Computed values

PtHg₂ in Fm3̄m, #225 by PBE -> bulk modulus 81 GPa
cubic ZrO2 in Fm-3m by GW (G₀W₀@PBE) -> calculated band gap 4.69 eV; vs measured: band gap 5.8 eV (cubic fluorite, indirect)
FeB-type HfSi, -2% (001) biaxial strain by PBE -> lattice constant a 6.759 Å, lattice constant b 3.716 Å, lattice constant c 5.303 Å, density 10.30 g/cm³, mean distance to the nearest neighbour 2.555 Å, shortest distance from Si to its first shell of neighbours 2.439 Å; vs measured: HfSi (Pnma): a = 6.889, b = 3.772, c = 5.223 Å (diffraction, on the paper's own axes); unstrained HfSi (FeB type, Pnma): density 10.27 g/cm³
CuCdMnF₆ in P3̄1c, #163 by r2SCAN -> largest spin moment on one atom 4.530 μB
Hf₃P₂S₃ in P6̄2m, #189, -3% (0001) biaxial strain by PBE -> volume 18.6 Å³ per atom
SiGa in I4̄m2, #119 by PBE -> volume 17.4 Å³ per atom
MgPbO₂ in P4/nmm, #129, -0.8% [001] uniaxial strain by PBEsol -> mean transverse strain 0.035 %
Sc2InGaO6 in R3, R3 order with 46% unlike pairs by PBE -> energy relative to the R3 order with 54% unlike pairs -3.643 meV/atom
ordered Mg₀.₅Zn₀.₅SiN₂ in Pc, #7, shear strain of +3.6% between the [010] and [001] directions by HSE06@PBE -> calculated smallest direct gap 5.234 eV
Hf4Cr2CN in P-3m1 by PW91 -> density of states within about 0.2 eV of the Fermi level 0.638 states/eV per atom, spin polarisation near the Fermi level 0.11 %, largest spin moment on one atom 2.383 μB
CuInS₂ in P3m1, #156 by PBE -> energy relative to the I-42d structure 73.15 meV/atom
In3GaPSb2As in Pmm2, -1% uniaxial strain along [001] by PET-OMat-S (machine-learned potential) (remark: without LO-TO splitting) -> highest zone-center phonon 285 cm⁻¹
NdMn₂Si₂ in I4/mmm, #139, -1% [001] uniaxial strain by PBEsol -> volume 15.6 Å³ per atom; vs measured: unstrained NdMn2Si2 (I4/mmm): volume 16.99 Å³/atom (diffraction)
hexagonal GeSb₄Te₇ by rev-vdW-DF2 -> lowest optical phonon at the zone centre (negative if imaginary) 15.46 cm⁻¹
Sc2GaAl3N6 in Cm by PBEsol -> volume 9.5 Å³ per atom
TaNbC2 in P4/mmm, on the lattice of TaNbN2 by PBE -> density of states within about 0.2 eV of the Fermi level 0.320 states/eV per atom